1. CdZn2Se3 in P63mc: PBE0@PBE calculated minimum direct energy gap 2.487 eV
2. Ga4TeSeS2, two-dimensional crystal: DFT (PBEsol) calculated minimum direct energy gap 1.366 eV
3. WGeO4 in Pnna, +1% equibiaxial strain in (010): r2SCAN meta-GGA calculated minimum direct energy gap 1.592 eV
4. Cd4SSe2Te in Pm, +2% equibiaxial strain in (001): r2SCAN meta-GGA calculated minimum direct energy gap 0.742 eV
5. B1 sodium iodide: HSE06 hybrid DFT calculated minimum direct energy gap 4.894 eV [measured: band gap 5.9 eV (rock salt, mostly low-temperature values)]
6. Cd7Se2Te5 in R3m: HSE06 hybrid DFT calculated minimum direct energy gap 1.072 eV [measured: Cd7Se2Te5 (alloy, F-43m): band gap 1.39 eV (film, 295 K, band-edge)]
7. GaBiO4 in P3121, -1.5% equibiaxial strain in (0001): HSE06@PBE calculated minimum direct energy gap 2.344 eV
8. Pb4SnSe3Te2 in Cm: DFT (PBEsol) calculated minimum direct energy gap 0.338 eV
9. KYSn2O6 in Amm2, under an applied pressure of 5 GPa: HSE06@PBE calculated minimum direct energy gap 4.401 eV
10. GaB2As3 in P3m1: HSE06 hybrid DFT calculated minimum direct energy gap 1.304 eV
11. ordered InTe0.5S0.5 in Ima2: r2SCAN meta-GGA calculated minimum direct energy gap 0.182 eV
12. bixbyite indium oxide: HSEsol calculated minimum direct energy gap 2.482 eV [measured: band gap 2.95 eV (ceramic, diffuse reflectance)]
13. Ag2FCl in P4/mmm, same cell size and shape as Na2FCl: PBE+D3(BJ) (remark: doubtful: the gap is so narrow that the bands may be crossed or inverted) calculated minimum direct energy gap 2.042 eV
14. ordered Mg0.75Zn0.25O in P-43m, -0.5% equibiaxial strain in (001): HSE06@PBE calculated minimum direct energy gap 4.316 eV
15. In2AlAs3 in I-4m2, on the lattice of In2AlP3: r2SCAN meta-GGA calculated minimum direct energy gap 1.499 eV
16. Ge2N2O in Cmc21, biaxially strained by +2% in the (100) plane, cell otherwise fixed: DFT (PBE) calculated minimum direct energy gap 2.370 eV
17. marcasite FeS2 in Pnnm, +1.5% biaxial strain in the (001) plane: HSE06 hybrid DFT calculated minimum direct energy gap 2.723 eV
18. gallium selenide (GaSe), two-dimensional crystal, same cell size and shape as GaS: DFT (PBEsol) calculated minimum direct energy gap 2.724 eV
19. bismuth oxide (Bi2O3) in Fdd2, +1% equibiaxial strain in (010): DFT (PBE) calculated minimum direct energy gap 1.940 eV [measured: unstrained Bi2O3 (β, tetragonal, P-421c): band gap 2.58 eV]
20. Ga4P2AsSb in I-4, +1.6% biaxial strain in the (110) plane, other dimensions held: DFT (PBEsol) calculated minimum direct energy gap 0.477 eV
21. In3Ga2AlN6 in P3m1: DFT (PBE) (remark: doubtful: the gap is so narrow that the bands may be crossed or inverted) calculated minimum direct energy gap 0.135 eV
22. In5AlAs6 in Cm, +3% uniaxial deformation along [100], cell otherwise fixed: r²SCAN+D4 calculated minimum direct energy gap 0.155 eV
23. altaite (lead telluride), +1.5% uniaxial deformation along [111], cell otherwise fixed: DFT (PBE) calculated minimum direct energy gap 0.849 eV [measured: unstrained PbTe (rocksalt, Fm-3m): smallest direct gap 0.32 eV (300 K, direct)]
24. α-molybdenum ditelluride, +2% uniaxial deformation along [11-20], cell otherwise fixed: HSE06@PBE calculated minimum direct energy gap 1.314 eV [measured: MoTe2 (P63/mmc): smallest direct gap 1.06 eV (roughly, as the A exciton's energy, at an unstated temperature, by spectroscopic ellipsometry, on exfoliated multilayer flakes)]
25. KRbAl2Ge2O8 in P3, biaxially strained by +3% in the (0001) plane, cell otherwise fixed: HSE06 hybrid DFT calculated minimum direct energy gap 5.212 eV
26. AgLaTiO4 in I4mm: HSEsol calculated minimum direct energy gap 3.717 eV
27. YAl3O6 in C2/m, -3.6% equibiaxial strain in (001): HSE06@PBE calculated minimum direct energy gap 6.710 eV
28. wurtzite MgS in P63mc, +1.6% biaxial strain in the (0001) plane, other dimensions held: DFT (PBEsol) calculated minimum direct energy gap 3.106 eV
29. Na3AlCSe in Ima2, -1% biaxial strain in the (001) plane: HSE06@PBE calculated minimum direct energy gap 1.713 eV
30. copper tantalum telluride (Cu3TaTe4) in P-43m: HSE06 hybrid DFT calculated minimum direct energy gap 2.301 eV
31. ordered Ge0.5Si0.5O2 in Cmmm, +2.4% equibiaxial strain in (001): HSE06@PBE calculated minimum direct energy gap 4.736 eV
32. AuP2SbSe6 in C2: PBE+D3(BJ) calculated minimum direct energy gap 0.929 eV